AM05 predicts that L10 InMg (remark: doubtful) has an average Fermi velocity of 13.05 10⁵ m/s.
GGA-PBEsol predicts that YRhC2 (Amm2) (-2% uniaxial strain along [010]) (remark: doubtful) has an average Fermi velocity of 3.494 10⁵ m/s.
r2SCAN+rVV10 predicts that B19 TiAu (Pmma) (+1.5% biaxial strain in the (001) plane, other dimensions held) has an average Fermi velocity of 3.638 10⁵ m/s, a spin polarisation near the Fermi level of 9.34 %, a maximum local spin moment of 1.009 Bohr magnetons, a ΔE vs. the undeformed cell of 7.621 meV atom⁻¹ and a mean biaxial stress (tension positive) of 4.604 GPa. Experimentally, unstrained TiAu (orthorhombic Pmma) has an ordered moment of 0.15 μB (for Ti, neutron diffraction).
HSE gives CaAg2In (Fm-3m) (remark: doubtful) an average Fermi velocity of 9.322 10⁵ m/s.
r2SCAN+D3(BJ)-ATM+SOC gives PdInAgCu (P4mm) (on the lattice of PdAuAgCu) (remark: doubtful) an average Fermi velocity of 7.719 10⁵ m/s.
rVV10 gives BiSbAs2 (R3m) (+1% uniaxial strain along [1-100], other dimensions held) (remark: doubtful) an average Fermi velocity of 4.759 10⁵ m/s.
HSE predicts that Au2CuSn (Pm) (remark: doubtful) has an average Fermi velocity of 9.906 10⁵ m/s.
LDA gives MgZr3 (I4/mmm) (-1.5% biaxial strain in the (001) plane) an average Fermi velocity of 2.679 10⁵ m/s.
r2SCAN+rVV10 gives LuLaC2 (R-3m) (remark: doubtful) an average Fermi velocity of 3.089 10⁵ m/s.
AM05 gives RuCuAl2 (R3m) (remark: doubtful) an average Fermi velocity of 4.686 10⁵ m/s.
GGA-PBEsol predicts that CV2 (P-3m1) (-1.2% uniaxial strain along [11-20]) (remark: doubtful) has an average Fermi velocity of 2.129 10⁵ m/s.
r²SCAN gives Au2AgZn (Pm) (remark: doubtful) an average Fermi velocity of 10.67 10⁵ m/s.
TM predicts that YZrLi2 (Fm-3m) (on the lattice of YZrZn2) (remark: doubtful) has an average Fermi velocity of 2.373 10⁵ m/s.
HSE predicts that HfCu2Zn (P4/mmm) (remark: doubtful) has an average Fermi velocity of 4.601 10⁵ m/s.
HSE predicts that Sc2AuIn (P4/mmm) (at 0.5 GPa) (remark: doubtful) has an average Fermi velocity of 6.142 10⁵ m/s.
r²SCAN gives ZrPdGa (P-6m2) an average Fermi velocity of 4.326 10⁵ m/s, a ħω_p (directional average) of 5.155 eV, an in-plane Drude plasma frequency of 3.623 eV, an unscreened plasma frequency along c of 7.312 eV, an orientation-averaged ρλ product of 9.831 10⁻¹⁶ Ω m² and a basal-plane resistivity scaling figure of merit (ρ0λ) of 19.35 10⁻¹⁶ Ω m².
r2SCAN+SOC predicts that BaCu3 (R-3m) (remark: doubtful) has an average Fermi velocity of 4.728 10⁵ m/s.
GGA-PBEsol predicts that V2MoRu (Fm-3m) (on the lattice of Nb2MoRu) (remark: doubtful) has an average Fermi velocity of 2.281 10⁵ m/s.
r²SCAN predicts that BaCa2Mg (Fm-3m) (remark: doubtful) has an average Fermi velocity of 3.545 10⁵ m/s.
r2SCAN+rVV10 predicts that Ba2CoGa (R3m) (+1% uniaxial strain along [11-20]) (remark: doubtful) has an average Fermi velocity of 1.961 10⁵ m/s.
optB88-vdW gives Y2InS (R-3m) (remark: doubtful) an average Fermi velocity of 4.250 10⁵ m/s.
WC predicts that Pd2InSn (P4/mmm) (on the lattice of Pd2InAl) (remark: doubtful) has an average Fermi velocity of 8.029 10⁵ m/s.
GGA-PBEsol gives TiMo2Ga (P4/mmm) (remark: doubtful) an average Fermi velocity of 5.146 10⁵ m/s.
LDA predicts that Ti3Si (Pm-3m) (remark: doubtful) has an average Fermi velocity of 2.193 10⁵ m/s.